| Formula | Symmetry | Case | Method | ΔE_f [eV atom⁻¹] | experimental value |
|---|---|---|---|---|---|
| Tc2OsBe3 | P63/mmc | - | DFT (r2SCAN) | -0.25 | - |
| β-TiCl3 | - | - | r2SCAN+U | -1.86 | TiCl3 (phase not stated): formation enthalpy -172.3 kcal/mol (298 K, reduction equilibria) |
| rhombohedral TlIO3 | R3m | - | r2SCAN+rVV10 | -0.60 | formation enthalpy -267.4 kJ/mol (298.15 K, evaluated thermochemical data) |
| trigonal Na2ZrN2 | P-3m1 | - | vdW-DF-cx | -0.79 | - |
| monoclinic Na2Mn2S3 | P21/m | - | DFT (PBE) | -0.87 | - |
| rhombohedral RbYTe2 | R-3m | - | DFT (r2SCAN) | -1.67 | - |
| tetragonal Ba2PtH6 | I4/mmm | - | hybrid DFT (HSE06) | -0.57 | - |
| orthorhombic CeWFeB6 | Imm2 | treated as non-magnetic | DFT (r2SCAN) | -0.49 | - |
| tetragonal Ti2Fe2Sn | P4/mbm | - | DFT (r2SCAN) | -0.14 | - |
| trigonal SrCu6 | P-31m | - | DFT (r2SCAN) | 0.05 | - |
| orthorhombic BaFeF4 | Cmc21 | - | r2SCAN+U | -3.38 | - |
| Li3ScO3 | Pm-3m | - | DFT (r2SCAN) | -2.62 | - |
| spinel CuTi2S4 | - | - | r2SCAN+rVV10 | -1.38 | - |
| trigonal Na4BaO3 | P3m1 | - | DFT (r2SCAN) | -1.61 | - |
| Ti5Te4 | I4/m | - | DFT (PBEsol) | -0.74 | - |
| LaCu2BS4 | I-42m | - | DFT (r2SCAN) | -1.06 | - |
| tetragonal NaMnN2 | I-42d | - | DFT (r2SCAN) | -0.29 | - |
| hexagonal Rb2Nb3Re3Te6 | P-6 | - | DFT (r2SCAN) | -0.60 | - |
| monoclinic CaFe2S4 | C2/c | - | DFT (r2SCAN) | -1.05 | - |
| thortveitite-type Mn2As2O7 | - | - | r2SCAN+U | -1.75 | - |
| monoclinic NaB3O5 | Cc | treated as non-magnetic | DFT (PBE) | -2.35 | NaB3O5 (phase not stated): formation enthalpy -2.6373 eV/atom (polycrystal, 298 K, solution calorimetry) |
| PbMnO3 | R3 | - | r2SCAN+U | -1.51 | - |
| hexagonal Lu6FeSn2 | P-62m | - | DFT (r2SCAN) | -0.42 | - |
| orthorhombic RbKNb2O6 | Imm2 | - | hybrid DFT (HSE06) | -2.55 | - |